Calculated properties

W3GeSi5 (No. 44), (001) plane strained biaxially by -1.6%
functional: WC
D(E) averaged from about 0.2 eV below to about 0.2 eV above EF: 0.119 states/eV per atom

Ba2CdGeO5 (No. 25), under an applied pressure of 12 GPa
functional: LAK
D(E) averaged from about 0.2 eV below to about 0.2 eV above EF: 0.151 states/eV per atom

TiSi (Cmmm)
functional: PBEsol
D(E) averaged from about 0.2 eV below to about 0.2 eV above EF: 0.570 states/eV per atom
average Fermi velocity: 4.661 10⁵ m/s

Hg3SeTe2 (No. 21)
functional: TPSS
D(E) averaged from about 0.2 eV below to about 0.2 eV above EF: 0.034 states/eV per atom

NiAs-type PtBi (P63/mmc)
functional: PBEsol
remark: doubtful
D(E) averaged from about 0.2 eV below to about 0.2 eV above EF: 0.477 states/eV per atom

FeCl2, sheet
functional: PBEsol
D(E) averaged from about 0.2 eV below to about 0.2 eV above EF: 0.710 states/eV per atom
spin polarization near EF: -100 %
average in-plane Young's modulus of the sheet: 40.85 N/m
maximum spin magnetic moment on a single atom: 3.415 μ_B

Ni (Im-3m), at 2.5 GPa
functional: r2SCAN
D(E) averaged from about 0.2 eV below to about 0.2 eV above EF: 1.653 states/eV per atom
average Fermi velocity: 3.231 10⁵ m/s

Ta3W3N4 (No. 99), [001] axis strained uniaxially by +0.75%
functional: r2SCAN+rVV10
D(E) averaged from about 0.2 eV below to about 0.2 eV above EF: 0.260 states/eV per atom

VNbC2 (P-6m2)
functional: PBEsol
D(E) averaged from about 0.2 eV below to about 0.2 eV above EF: 0.273 states/eV per atom

ScP2S4I (P4/mmm), at 4.5 GPa
functional: PBEsol+SOC
D(E) averaged from about 0.2 eV below to about 0.2 eV above EF: 0.276 states/eV per atom

LaNi2SnSi (I4mm)
functional: RPBE
D(E) averaged from about 0.2 eV below to about 0.2 eV above EF: 0.771 states/eV per atom

ZrTiGe2 (Amm2)
functional: AM05
D(E) averaged from about 0.2 eV below to about 0.2 eV above EF: 0.423 states/eV per atom

Pd
functional: r2SCAN
D(E) averaged from about 0.2 eV below to about 0.2 eV above EF: 2.076 states/eV per atom
average Fermi velocity: 2.879 10⁵ m/s
G_VRH: 41.22 GPa
Young's modulus E in the Hill approximation: 115.2 GPa
elastic tensor component C11: 215.0 GPa
elastic tensor component C12: 171.6 GPa
experiment: shear modulus 44.1 GPa (polycrystal, 293 K), Young's modulus 123 GPa (polycrystal, 293 K), C11 227.1 GPa (single crystal, 300 K), C12 177.1 GPa (single crystal, 293 K, ultrasonic)

KTiSe2 (No. 160), -4.5% equibiaxial strain in (0001), other strain components zero
functional: PBEsol
D(E) averaged from about 0.2 eV below to about 0.2 eV above EF: 0.592 states/eV per atom
average Fermi velocity: 3.227 10⁵ m/s
maximum spin magnetic moment on a single atom: 0.000 μ_B
E_strained − E_unstrained: 28.65 meV per atom
⟨σ∥⟩ (tension positive): -5.037 GPa

VPtNi2Si4 (No. 6)
functional: LDA
D(E) averaged from about 0.2 eV below to about 0.2 eV above EF: 0.605 states/eV per atom
maximum spin magnetic moment on a single atom: 0.000 μ_B

B3InN2As2 (P3m1)
functional: LDA
D(E) averaged from about 0.2 eV below to about 0.2 eV above EF: 0.060 states/eV per atom

Ni3Cu3Si2 (No. 166)
functional: r2SCAN
D(E) averaged from about 0.2 eV below to about 0.2 eV above EF: 0.377 states/eV per atom

Tl2AgTiF6 (No. 225), +1.5% equibiaxial strain in (001), other strain components zero
functional: PBE
remark: doubtful
D(E) averaged from about 0.2 eV below to about 0.2 eV above EF: 0.607 states/eV per atom

NbMoSSe3 (No. 156), [1-100] axis strained uniaxially by +2%
functional: PBE
D(E) averaged from about 0.2 eV below to about 0.2 eV above EF: 0.459 states/eV per atom

WReS4, 2D sheet
functional: LDA
D(E) averaged from about 0.2 eV below to about 0.2 eV above EF: 0.465 states/eV per atom

Hf3Zn (Pmm2), on the lattice of Ti3Zn
functional: PBE
D(E) averaged from about 0.2 eV below to about 0.2 eV above EF: 0.742 states/eV per atom
average Fermi velocity: 2.766 10⁵ m/s

PtNi2 (No. 139)
functional: PBE
D(E) averaged from about 0.2 eV below to about 0.2 eV above EF: 1.570 states/eV per atom
average Fermi velocity: 2.846 10⁵ m/s
spin polarization near EF: -70.32 %
maximum spin magnetic moment on a single atom: 0.708 μ_B

Pt4SiGe3 (No. 6), (010) plane strained biaxially by -0.5%
functional: PW91
D(E) averaged from about 0.2 eV below to about 0.2 eV above EF: 0.242 states/eV per atom

Fe3Ni (No. 123)
functional: PBEsol
D(E) averaged from about 0.2 eV below to about 0.2 eV above EF: 1.150 states/eV per atom
average Fermi velocity: 2.363 10⁵ m/s
spin polarization near EF: -55.11 %
maximum spin magnetic moment on a single atom: 2.582 μ_B